First-principles data

Calculations on rutile stannic oxide (No. 136) with MACE-MPA-0 (machine-learned potential) yield an atomic volume of 13 Å3/atom. In the lab, it shows a volume of 11.91 Å³/atom (diffraction). Calculations on WTiRu2O8 (P2/m) (+0.75% uniaxial strain along [001]) with PBEsol yield a density of states within about 0.4 eV of the Fermi energy of 0.516 states/eV per atom, a strain energy Es of 0.223 meV atom⁻¹ and a longitudinal stress in uniaxial tension (+) or compression (−) of 0.907 GPa. With r2SCAN, we obtain for rock salt rubidium hydride (No. 225) (ε_biax = +1.5% in the (001) plane) a hole conductivity effective mass (directional harmonic mean) of 0.959 m_e. Calculations on orthorhombic GeSnO₂ (No. 74) with PBE yield an electron effective mass m* of 0.36 m_e. With r2SCAN, we obtain for rhombohedral GaAlSb₂ (No. 160) a calculated lowest direct bandgap of 0.669 eV. With PBEsol, we obtain for tetragonal HfSnGe₂O₈ (No. 82) (remark: doubtful) a hole conductivity effective mass (directional harmonic mean) of 4.629 m_e. With LDA, we obtain for w-aluminium nitride a C13 of 103.0 GPa, a C33 of 368.8 GPa, a C44 of 119.3 GPa, a Voigt-Reuss-Hill Poisson ratio ν_VRH of 0.240, a Vickers hardness HV from an empirical formula of 19.32 GPa and a longitudinal sound velocity vl (polycrystalline) of 10.56 km s⁻¹. When it is measured, the C13 is 100 GPa, the C33 is 389 GPa, the C44 is 118 GPa, the Poisson's ratio is 0.238 (ceramic, hot pressed, 2 um grains, 1% voids), the Vickers hardness is 12 GPa (wurtzite, ceramic, 298 K) and the longitudinal speed of sound is 10400 m/s (single crystal, thickness extensional mode). Calculations on monoclinic HfSiN₂O (No. 9) with PBEsol (remark: doubtful) yield a hole conductivity effective mass (directional harmonic mean) of 1.867 m_e. With PBE, we obtain for In8P6AsSb (Cm) a formation energy of -0.2 eV per atom. Calculations on monoclinic Mg₂Mn₂Ni₁₁In₇ (No. 12) with PBE yield an atomic volume of 15 Å3/atom. With PBEsol, we obtain for orthorhombic tungsten monophosphide a calculated band gap of 0.0 eV. In the lab, it shows a band gap of 0 eV (B31, a metal, no gap). Calculations on LiAgF4 (P21/c) (+3% uniaxial strain along [100]) with PBEsol yield a strain energy Es of 1.992 meV atom⁻¹ and a longitudinal stress in uniaxial tension (+) or compression (−) of 1.640 GPa. With MACE-MPA-0 (machine-learned potential), we obtain for tetragonal MgCd₂Te₃ (No. 119) a formation energy of -0.6 eV per atom. Calculations on hexagonal tungsten disulphide (WS₂) (No. 194) (-1.5% strain applied along the [11̄00] axis) with PBE+D3(BJ) yield a wavenumber of the lowest-lying optical phonon at the Brillouin zone centre (negative if imaginary) of 30.01 cm⁻¹, a mean electronic dielectric constant ε∞ of 11.58 and a long-wavelength index of refraction (isotropic average) of 3.402. As measured, unstrained WS2 (3R, R3m) has an electronic permittivity of 6.8 (along c, from reflectance at 0.83 um, at liquid-nitrogen temperature). As measured, unstrained WS2 (P63/mmc) has a refractive index of 3.75 (at 1550 nm, in the basal plane, spectroscopic ellipsometry). With PBE, we obtain for tetragonal lutetium orthoniobate (LuNbO₄) (No. 115) (under 5 GPa) an atomic volume of 11 Å3/atom. Calculations on BaAl2ZrO6 (P21/m) with PBEsol yield a formation energy of -2.9 eV per atom.